Crystal; Theory; Shear modulus [GPa]; Modulus of elasticity [GPa]; Poisson's ratio σ; Crystal density [g/cc]; Incompressibility K [GPa]; AU; lab value
herzenbergite (stannous sulfide); r2SCAN+rVV10; 21.9; 53.6; 0.23; 5.10; 30.6; 1.8; shear modulus 14.5 GPa (ultrasonic pulse echo), Young's modulus 39.6 GPa (ultrasonic pulse echo), Poisson's ratio 0.251 (polycrystal, 97% dense, ultrasonic longitudinal and transverse speeds), density 5.22 g/cm³ (herzenbergite), bulk modulus 36.6 GPa (synchrotron powder XRD under pressure)